Q: What does PBEsol give for In3Al4As4Bi3 (R3m)?
A: The formation energy from the elements is -0.1 eV/atom.

Task: estimate the PBEsol result for LiNi3C (Pm-3m).
Answer: formation energy from the elements -0.1 eV/atom

Task: estimate the PBEsol result for In2Al2NP3 (Pmm2).
Answer: formation energy from the elements -0.4 eV/atom

Q: What does rev-vdW-DF2 give for GeBi₂Te₄ (#166) (R-3m-ordered, unlike-pair fraction 20%)?
A: The formation energy from the elements is -0.2 eV/atom.
In experiments on GeBi2Te4 (alloy, R-3m), the formation enthalpy is -114 kJ/mol (quantitative DTA).

Q: What does LDA give for C₁₃H₁₇Br₂N₅O₂Pt (#2) (remark: doubtful: it includes the strain energy of another functional's geometry)?
A: The formation energy from the elements is -0.3 eV/atom.

Q: What does PET-OMat-S (machine-learned potential) give for ZrTi6C2N5 (Cm)?
A: The formation energy from the elements is -1.5 eV/atom.

Task: estimate the HSE06 result for Ti2Sb (Pnma) (remark: doubtful: it includes the strain energy of another functional's geometry).
Answer: formation energy from the elements -0.5 eV/atom

Q: What does PBEsol give for NiFe8Pt (Cmmm)?
A: The formation energy from the elements is 0.0 eV/atom.

Task: estimate the PBEsol result for AgCuAlInTe4 (I-4).
Answer: formation energy from the elements -0.3 eV/atom

Q: What does r²SCAN give for LuSi2 (I41/amd)?
A: The formation energy from the elements is -0.4 eV/atom.

Task: estimate the SCAN result for Ta₂Ir₂Zn (#127) (remark: doubtful: it includes the strain energy of another functional's geometry).
Answer: formation energy from the elements -0.5 eV/atom

Task: estimate the optB86b-vdW result for Au₈Zn₃ (#12) (remark: doubtful: it includes the strain energy of another functional's geometry).
Answer: formation energy from the elements -0.1 eV/atom